TASK gives monoclinic Ta4Au2O11 (space group Cc) a calculated energy difference ΔEg between the smallest direct and fundamental band gaps in TASK of 0.09 eV.
rev-vdW-DF2 gives K2CO3 (space group P63/mmc) a total magnetic moment per atom of 0.0 μB/atom.
r2SCAN gives MnP-type IrSi (space group Pnma) a rigidity modulus of 95 GPa and a tensile modulus of 251 GPa.
Boltzmann equation in r2SCAN predicts that rhombohedral InNaS2 (space group R-3m) has a proportion of κL due to wave-like phonon tunnelling at 300 K (Boltzmann equation, r2SCAN) of 5.89 %, a ratio of κL in the most conductive direction to that in the least conductive at 300 K (Boltzmann transport, r²SCAN) of 1.78, a lowest principal lattice thermal conductivity at 300 K from the phonon Boltzmann equation with r2SCAN force constants of 1.90 W m⁻¹ K⁻¹, a mean phonon Γ/ω at 300 K (r2SCAN BTE) of 3.70 % and an average κL (r2SCAN, 300 K) of 2.88 W m⁻¹ K⁻¹.
r2SCAN+U predicts that orthorhombic BaMn2O9P2 (space group Pnma) has an atomic volume of 13 Å3/atom.
r2SCAN predicts that L12 Co3Ti (111) has a vacuum work function of 4.9 eV.
r2SCAN gives tetragonal PbCo2Zr2 (space group P4/mbm) a rigidity modulus of 67 GPa and a tensile modulus of 171 GPa.
r2SCAN gives TiV2 (space group I4/mmm) a calculated energy gap of 0.0 eV.
r2SCAN+DMFT at 600 K with a fixed double counting, paramagnetic, with an assumed rate for phonons predicts that tetragonal GaCo4Mn3 (space group I4/mmm) has a paramagnetic-state electrical resistivity at 600 K from dynamical mean-field theory of 153 uOhm cm and a paramagnetic DMFT Seebeck coefficient at 600 K of 14 μV K⁻¹.
r2SCAN+rVV10 gives monoclinic In2S5 (space group C2/m) an atomic volume of 24 Å3/atom.
r2SCAN predicts that orthorhombic Y3Ge5 has a line resistivity at 8 nm linewidth and 300 K (square cross-section, r2SCAN) of 84.5 uOhm cm.
an optimally tuned hybrid with spin-orbit coupling gives monoclinic Re3Tl2S6 (space group C2/c) a calculated energy gap of 1.7 eV.
r2SCAN+rVV10 gives NaSbP2Se6 (space group P21) an E_form of -0.4 eV per atom.
r2SCAN gives perovskite ZnKF3 (space group Pm-3m) a lattice thermal conductivity κa at 300 K from r2SCAN BTE calculations of 3.32 W m⁻¹ K⁻¹, a BTE-calculated b-direction phonon thermal conductivity κph at 300 K in r2SCAN of 3.32 W m⁻¹ K⁻¹, a c-axis κ_lat at 300 K from first-principles Boltzmann transport (r²SCAN) of 3.32 W m⁻¹ K⁻¹, a cutoff MFP giving half of the total lattice thermal conductivity at 300 K by the BTE with the r2SCAN meta-GGA of 3.4 nm, an isotope-pure κph at T = 300 K, averaged over directions (BTE, r2SCAN) of 3.34 W m⁻¹ K⁻¹ and a four-phonon contribution to the total scattering rate of heat-carrying phonons at 300 K (BTE, r2SCAN) of 25.2 %. Measurements on it find a thermal conductivity of 5.5 W/(m K) (295 K).
r2SCAN predicts that Ba4In2O7 (space group P21/c) has an E_form of -2.4 eV per atom.
PBEsol gives orthorhombic Rh5Ni3 (space group Cmmm) a calculated density of 11.48 g cm⁻³, a signed distance to the hull of all other phases (positive above) of 62 meV/atom and a total density of states (TDOS) at EF of 1.65 per eV per atom.
r2SCAN gives orthorhombic NiFe3P2 (space group Pmc21) (remark: the magnetic order is undecided) a largest atom-resolved magnetic moment of 2.47 Bohr magnetons, a saturation magnetic polarisation Js of 0.73 T, a magnitude of the spin polarisation of the Fermi-level density of states of 60 % and a ferromagnetic stabilization energy relative to the lowest competing magnetic order of 2 meV per magnetic atom.
r2SCAN+rVV10 gives the (20-1) surface of Ba2Zn3F10 (space group C2/m) a γ_surf of 0.8 J/m^2.
r2SCAN+rVV10 predicts that trigonal Mg5BaAs4 (0001) (space group P-3m1) has a γ_surf of 0.6 J/m^2.
r2SCAN predicts that orthorhombic RhNi3Sm4 (space group Pmm2) (remark: 4f moments left out) has a total magnetic moment per atom of 0.0 μB/atom.
DD-r2SCANH with spin-orbit coupling gives monoclinic Cd2Si2As3P (space group C2) a calculated energy gap of 1.8 eV.
r2SCAN+rVV10 gives PrGeO (space group R-3m) an E_form of -2.3 eV per atom.
r2SCAN gives monoclinic AgGe3Te4 (space group Pm) an atomic volume of 26 Å3/atom.
r2SCAN gives tetragonal In3La9C2 (space group P4/mmm) an E_form of -0.4 eV per atom.
rev-vdW-DF2 predicts that AgAu5Si (space group P4/mmm) has a calculated density of 15.05 g cm⁻³, a signed distance to the hull of all other phases (positive above) of -3 meV/atom and a total density of states (TDOS) at EF of 0.31 per eV per atom.
r2SCAN gives orthorhombic VCaO3 (space group Pnma) a largest atom-resolved magnetic moment of 0.81 Bohr magnetons, a saturation magnetic polarisation Js of 0.22 T, a magnitude of the spin polarisation of the Fermi-level density of states of 100 % and a ferromagnetic stabilization energy relative to the lowest competing magnetic order of 11 meV per magnetic atom.
r2SCAN gives trigonal Hf6C (space group P-31m) a calculated density of 12.78 g cm⁻³, a signed distance to the hull of all other phases (positive above) of 52 meV/atom, a cohesive energy (E_coh) of 6.88 eV per atom and a total density of states (TDOS) at EF of 0.53 per eV per atom.
Meep, on r2SCAN with the gap of HSE06 gives BaSrAuN (space group Cmcm) a 193 nm extinction ratio as a wire-grid polarizer of 12.5 dB and a 193 nm transmittance as a wire-grid polarizer of 28 %.
PBEsol, with independent particles gives CuHg3Se4 (space group I-42m) (gap: HSE06, wavelength: 193, period: 100, width: 30, height: 150) a 193 nm refractive index (RI) of the film of 2.05 and an Im(ñ) of the film at 193 nm of 1.62.
r2SCAN gives Pt3Cu4Ag (space group Pmmm) (remark: with spin-orbit coupling) a signed distance to the hull of all other phases (positive above) of 85 meV/atom.
r2SCANh predicts that monoclinic TaTiCaNaO6 (space group Pc) has a total magnetic moment per atom of 0.0 μB/atom.
r2SCAN gives tetragonal Pt7ZrSr2Ge3 (116) (space group I-4m2) a vacuum work function of 4.1 eV.